Simulation summary

[r²SCAN+U] rhombohedral Mn5O8 (manganese oxide) [R-3m, No. 166]: volume = 13.9 Å3/atom; vs experimental value: Mn5O8 (C2/m): volume 10.42 Å³/atom (diffraction)
[r2SCAN] monoclinic Sc2IrGe2 (scandium iridium germanide) [C2/m, No. 12]: volume = 18.1 Å3/atom
[r2SCAN] orthorhombic Sc2GaN3 (scandium gallium nitride) [Cmc2_1, No. 36]: volume = 12.7 Å3/atom
[r²SCAN+rVV10] cubic Cu2CdO4 (copper cadmium oxide) [Fd-3m, No. 227]: volume = 11.1 Å3/atom
[r2SCAN] triclinic LaMn6GeO12 [P-1, No. 2]: volume = 10.4 Å3/atom
[PBE] KNaSeO3 [P63]: volume = 16.8 Å3/atom
[r²SCAN+rVV10] monoclinic IrSBr [C2/m, No. 12]: volume = 21.3 Å3/atom
[r²SCAN+U] hexagonal uranium(VI) oxide [P6_3/mmc, No. 194], no spin: volume = 10.9 Å3/atom; vs experimental value: UO3 (Pm-3m): volume 17.82 Å³/atom (diffraction)
[r²SCAN+rVV10] CaGaGe [P63/mmc]: volume = 21.8 Å3/atom; vs experimental value: volume 22.31 Å³/atom (diffraction)
[r2SCAN] tetragonal Mn2FeGe (manganese iron germanide) [I4/mmm, No. 139]: volume = 13.0 Å3/atom
[PBE] tetragonal LaPaN2Te [I4mm, No. 107]: volume = 21.2 Å3/atom
[r2SCAN] ScMg2Cu [Cmcm]: volume = 19.6 Å3/atom
[r2SCAN] VW3 [Fm-3m]: volume = 15.2 Å3/atom
[PBE] NiSnF6 [R-3]: volume = 14.0 Å3/atom; vs experimental value: volume 13.18 Å³/atom (diffraction)
[r²SCAN+U] monoclinic CaMnO2 (calcium manganese oxide) [C2/c, No. 15]: volume = 12.3 Å3/atom
[r2SCAN] monoclinic calcium zirconium oxide [Cc, No. 9], no spin: volume = 13.0 Å3/atom; vs experimental value: CaZrO3 (Pm-3m): volume 12.99 Å³/atom (diffraction)
[r2SCAN] monoclinic Ni7Ti2O11 (nickel titanium oxide) [C2/m, No. 12]: volume = 9.8 Å3/atom
[PBE] hexagonal NiNbSe2 (nickel niobium selenide) [P6_3/mmc, No. 194]: volume = 17.0 Å3/atom
[r2SCAN] CsY2F7 [Cmmm]: volume = 17.7 Å3/atom
[r2SCAN] rhombohedral K3NiGe5 (potassium nickel germanide) [R32, No. 155]: volume = 26.7 Å3/atom
[r²SCANh] orthorhombic CaHf2O5 (calcium hafnium oxide) [Imm2, No. 44]: volume = 12.5 Å3/atom
[r2SCAN] tetragonal strontium hexafluorozirconate [P4_2/m, No. 84]: volume = 13.8 Å3/atom
[r2SCAN] orthorhombic Cs2CdGeI6 [Amm2, No. 38]: volume = 43.5 Å3/atom
[r2SCAN] trigonal Ni2TeO6 [P-31m, No. 162]: volume = 9.7 Å3/atom
[r²SCAN+U] KBaCo2O5 [Cm]: volume = 15.8 Å3/atom
[r2SCAN] hexagonal BaLa2Zn3Sn3 intermetallic [P6_3/mmc, No. 194]: volume = 28.1 Å3/atom
[PBE] tetragonal BaTaIr5B2 (barium tantalum iridium boride) [I4/mmm, No. 139]: volume = 16.7 Å3/atom
[r²SCAN+rVV10] SrCuSbOSe2 [P21/m]: volume = 20.8 Å3/atom
[r2SCAN] trigonal LuRh3In2 intermetallic [P-3m1, No. 164]: volume = 17.0 Å3/atom
[r2SCAN] triclinic Li4OsO5 (lithium osmium oxide) [P-1, No. 2]: volume = 8.6 Å3/atom
[vdW-DF-cx] rhombohedral CuGeBr3 [R-3c, No. 167]: volume = 26.6 Å3/atom
[r²SCAN+U] orthorhombic RbVF4 (rubidium vanadium fluoride) [Cmcm, No. 63]: volume = 16.4 Å3/atom